With LDA (VWN), we obtain for Ga3Pd2La (P6/mmm) an electronic DOS in a window of about ±0.2 eV centered on the Fermi energy of 0.414 states/eV per atom.
Calculations on PtCo2Fe2 (I4mm) with DFT-LDA yield a mass per unit volume of 12.34 g/cm³, an average nearest-neighbor distance of 2.419 Å, an a-axis length of 2.697 Å and a mean distance between the platinum site and the 12 closest atoms of 2.649 Å.
With GGA-PBE, we obtain for RuBiO3 (R3c) (-0.8% equibiaxial strain in (0001)) an electronic DOS in a window of about ±0.2 eV centered on the Fermi energy of 0.716 states/eV per atom, an energy difference ΔE with respect to the unstrained lattice of 1.620 meV atom⁻¹ and an average in-plane stress (σ_xx + σ_yy)/2 (tensile > 0) of -2.442 GPa.
Experimentally, NbC (Fm-3m) has a zone-centre TO phonon of 17 THz (zone-centre optical mode, TO and LO not distinguished). With GGA-PBE, we obtain for B1 columbium carbide (remark: without LO-TO splitting) a highest optical phonon frequency at Γ of 509 1/cm.
As measured, Li4NH (I41/a) has a volume of 9.79 Å³/atom (293 K, diffraction). With GGA-PBE, we obtain for Li4NH (I41/a) an average volume per atom of 9.6 Å³ per atom.
Calculations on a sheet of Ca2CuO2Br2 with GGA-PBEsol yield a WF of 5.54 eV.
Calculations on TiSiC2 (P3m1) ([0001] axis strained uniaxially by -2%) with GGA-PBEsol yield a calculated E_g^dir of 1.325 eV.
With HSE06@PBE, we obtain for SnSi11 (C2) (fixed GeSi11 cell) a calculated E_g^dir of 1.119 eV.